Q: What does r2SCAN meta-GGA give for CdCrTe2 (R3m)?
A: The V/N is 32.8 Å³ per atom.

Q: What does GGA-PBEsol give for SrGa₂As₂ (P2₁/c, #14) ((001) biaxial strain, ε = -2%)?
A: The V/N is 23.0 Å³ per atom.

Task: estimate the rSCAN result for sphalerite ZnSe.
Answer: V/N 22.7 Å³ per atom
As measured, it has a volume of 22.76 Å³/atom (diffraction).

Task: estimate the r2SCAN meta-GGA result for TiRuNi2Si8 (P2/m) (at 4 GPa).
Answer: V/N 13.9 Å³ per atom

Q: What does GGA-PBEsol give for PbMgS2 (R-3m)?
A: The V/N is 21.5 Å³ per atom.

Q: What does PET-OMat-S (machine-learned potential) give for Fe₂RuPd (Pmmm, #47)?
A: The V/N is 13.1 Å³ per atom.

Task: estimate the GGA-PBEsol result for WNbC₂ (R3̄m, #166).
Answer: V/N 10.7 Å³ per atom

Q: What does SevenNet-l3i5 (machine-learned potential) give for ordered Hf₁.₅Zr₁.₅O (C2, #5) ((001) biaxial strain, ε = +1%)?
A: The V/N is 18.1 Å³ per atom.

Task: estimate the SevenNet-0 (machine-learned potential) result for SnO₂ (C222₁, #20).
Answer: V/N 23.7 Å³ per atom
As measured, SnO2 (P42/mnm) has a volume of 11.92 Å³/atom (diffraction).

Task: estimate the MEAM (force field) result for beta-Co (Fmmm input geometry).
Answer: V/N 11.1 Å³ per atom
Measurements on it find a volume of 11.13 Å³/atom (291 K, diffraction).

Task: estimate the MS2 result for CaF2-type CoSi₂.
Answer: V/N 12.7 Å³ per atom
As measured, it has a volume of 12.87 Å³/atom (diffraction).

Task: estimate the DFT-LDA result for HgZnSe2 (P3m1) (-0.8% biaxial strain in the (10-10) plane).
Answer: V/N 24.7 Å³ per atom